Computed values

crystal  symmetry  system  method  remark  result  expt.
HfSSe  C2/m, #12  [010]–[100] shear strain: +2.4%  optB86b-vdW  -  harmonic average of the effective mass of holes over crystal directions 0.283 m_0  -
HfWN2  P3m1, #156  -  r²SCAN+SOC  -  DOS near E_F (about ±0.2 eV) 0.206 states/eV per atom; mean Fermi speed 2.053 10⁵ m/s  -
GST124  R-3m, #166  uniaxial strain ∥ [1-100]: -1%  SevenNet-l3i5 (machine-learned potential)  -  volume per atom 30.6 Å³/atom  -
barium chloride  Pnma, #62  -  MACE-MPA-0 (machine-learned potential)  -  volume per atom 30.9 Å³/atom  volume 29.24 Å³/atom (diffraction)
Ag3Cu3In2  Pmm2  +2% uniaxial strain along [100]  PET-OMat-S (machine-learned potential)  doubtful: it relaxed to a cell whose proportions differ from the given one's by over 8%  strain energy 0.957 meV per atom; uniaxial tensile stress (negative in compression) 0.753 GPa  -
CdZnS2  P3m1, #156  -  DFT-PBEsol  -  volume per atom 21.9 Å³/atom  -
hafnium diselenide  P4_2/nmc, #137  -  PET-MAD-S 1.6 (machine-learned potential)  -  volume per atom 24.0 Å³/atom  -
Ga4N2PAs  Pm, #6  (010)-plane biaxial strain: +1.6%  PET-OMat-S (machine-learned potential)  -  volume per atom 17.0 Å³/atom  -
gallium antimonide  Immm, #71  -  DFT (LDA)  -  volume per atom 22.1 Å³/atom  -
Ag3In4  I4/mmm, #139  uniaxial strain ∥ [001]: -0.75%  MACE-MPA-0 (machine-learned potential)  -  volume per atom 22.8 Å³/atom  -
Ge7Sn  P3m1, #156  (0001)-plane biaxial strain: +3%  SevenNet-l3i5 (machine-learned potential)  -  volume per atom 26.0 Å³/atom  -
WRuN2  P3m1, #156  -  PET-OMat-S (machine-learned potential)  without LO-TO splitting  highest Γ-point phonon frequency 680 1/cm  -
ZrTi4N5  I4/m, #87  uniaxial strain ∥ [100]: -2.4%  DFT-PBE  -  volume per atom 10.0 Å³/atom  -
sodium ferrite  C2/m, #12  -  hybrid DFT (HSE06)  -  net spin moment 0.00 μB/atom  NaFeO2 (R-3m): saturation moment per atom 1.25 μB (in a saturating field, pulsed-field magnetization to 25 T)
B3Al2Sb5  R3m, #160  at a pressure of 1.5 GPa  DFT-PBE  -  DOS near E_F (about ±0.2 eV) 0.092 states/eV per atom  -
tungsten trisulfide  Pm-3m, #221  at a pressure of 3 GPa  rev-vdW-DF2  -  calculated density 4.707 g/cm^3; mean nearest-neighbour distance 2.311 Å; min. NN distance for W 2.311 Å  -